Mg2Zn2Si4P5N3 in P1
functional: DFT-PBE
computed bandgap energy: 1.10 eV

HfTiN2Cl2 in Pmm2
functional: rev-vdW-DF2
remark: doubtful
orientationally averaged effective hole mass (harmonic average): 0.429 m0

ordered NbSe1.5Te0.5 in P3m1, under +1% of biaxial strain in the (0001) plane
functional: DFT-r2SCAN
remark: doubtful
DOS near E_F (about ±0.4 eV): 0.708 states/eV per atom

ordered Ga0.8Al0.2Sb in Cm, neutral aluminum-on-gallium antisite (site 1 of 2), 30-atom cell
functional: DFT-r2SCAN
average displacement of first-nearest-neighbor atoms away from the defect site: 0.012 angstrom
largest displacement of a host atom: 0.013 angstrom

MnNiAlSi in F-43m
functional: DFT-PBE
net spin moment: 0.05 μ_B/atom

ordered Cd0.5Zn0.5S(11-20) surface in P3m1, 3.9 Å film
functional: PET-OMAD-S (machine-learned potential)
surface energy σ: 0.33 J m⁻²

ordered Si0.125Ge0.875 in R3
functional: GFN1-xTB (tight binding)
DOS near E_F (about ±0.4 eV): 0.197 states/eV per atom
ΔE_mix vs. Ia-3 Si and Ia-3 Ge: -23.17 meV per atom

GeC, neutral missing germanium atom in a sheet, 32-atom cell
functional: DFT-PBE
total spin magnetic moment of the cell: 4 μ_B
largest atomic spin magnetic moment: 1.018 μ_B

Cd2ZnS2Se in P3m1, (11-20) surface, 6.2 Å film
functional: PBE0@PBE
computed E_g^dir: 3.383 eV

KScO2(11-20) surface in R-3m, 9.6 Å film
functional: DFT-r2SCAN
CBM depth below vacuum: 0.74 eV

GeSiO4 in P-421m, (100) surface, 6.5 Å film
functional: DFT-PBEsol
ionization potential (IP): 8.52 eV

PbSe in Cmcm, tellurium replacing selenium, 1 in 12
functional: HSE06@PBE
computed maximum gap around the Fermi energy: 1.142 eV
computed energy gap between occupied and unoccupied states: 1.142 eV
measured: undoped PbSe (phase not stated): band gap = 0.27 eV (bulk)

Nb2WCN2 in Amm2, neutral missing nitrogen atom (next to 2 Nb and 4 W), 30-atom cell
functional: DFT-PBEsol
average displacement of first-nearest-neighbor atoms away from the defect site: 0.007 angstrom
largest displacement of a host atom: 0.040 angstrom

ZrSi5N8 in I-4, neutral missing nitrogen atom (next to 3 Si), 28-atom cell, from the pure elements
functional: TPSS
remark: doubtful: it includes the strain energy of another functional's geometry
ΔE_f: 4.73 eV

CoNbO4(100) surface in C2/m, 11.5 Å film
functional: DFT-PBE
remark: doubtful: it includes the strain energy of another functional's geometry
surface energy σ: 1.38 J m⁻²

SnGeSi6O16 in C2
functional: DFT-PBE
orientationally averaged effective hole mass (harmonic average): 2.888 m0

WNbSi4(001) surface in I41/amd, 4.0 Å film
functional: DFT-PBE
remark: doubtful: it includes the strain energy of another functional's geometry
surface energy σ: 2.24 J m⁻²

MgZnO2 in R-3m, Li substituting for Zn, 1 in 8
functional: MS2
total spin magnetic moment of the cell: 0.997 μ_B
largest atomic spin magnetic moment: 0.131 μ_B

A15 Ti3Ir in Pm-3n, Pt substituting for Ir, 1 in 8
functional: DFT-PBE
DOS near E_F (about ±0.4 eV): 1.314 states/eV per atom

MnPS3 in C2/m, sheet, 2 layers
functional: r²SCAN+rVV10
remark: not the ground state
cleavage energy: 0.27 J m⁻²

In3P2As in P-3m1, cadmium replacing indium (next to 3 As and 3 P), 16.7% Cd
functional: WC
DOS near E_F (about ±0.4 eV): 0.486 states/eV per atom

In2BiGaO6 in R3
functional: rSCAN
remark: doubtful: it includes the strain energy of another functional's geometry
excess enthalpy over a mechanical mixture of R3 In3GaO6 and R3 Bi3GaO6: 1.003 meV per atom

beta-Si3N4(0001) surface, 5.9 Å film
functional: DFT (LDA)
computed E_g^dir: 2.248 eV
measured: bulk Si3N4 (Fd-3m): band gap = 4.85 eV (powder, soft X-ray emission and absorption)

CdI2-type FeBr2, two-dimensional (2D) nanosheet, 1 layer
functional: RPBE
net spin moment: 1.33 μ_B/atom

ZrNCl, sheet
functional: AM05
CBM depth below vacuum: 4.76 eV

InAl5(010) surface in C2/m, 4.5 Å film
functional: DFT (LDA)
remark: doubtful
DOS near E_F (about ±0.2 eV): 0.472 states/eV per atom

Cd4Zn2S3Se3 in P3m1, neutral missing selenium atom (next to 1 Cd and 3 Zn), 36-atom cell, from the pure elements
functional: DFT-PBEsol
ΔE_f: 3.18 eV

Si5GeC2Sn2 in Imm2
functional: DFT-PBEsol
average distance d_avg from C to the 4 nearest atoms: 2.094 angstrom

BiSbO4 in Cmmm
functional: DFT-PBE
remark: doubtful
static relative permittivity: 23.6
measured: BiSbO4 (C2/c): static permittivity = 20.1 (powder, dielectric measurement at 1 MHz)

Al2NP in R-3m
functional: MACE-MPA-0 (machine-learned potential)
volume per atom: 11.8 Å3/atom

ordered W0.25Mo0.75(010) surface in Immm, 8.9 Å film
functional: DFT-r2SCAN
work function: 4.70 eV

GeTe, (11-20)-oriented film, about 8 Å thick, with Sn for the outermost Ge
functional: DFT (LDA)
CBM depth below vacuum: 4.24 eV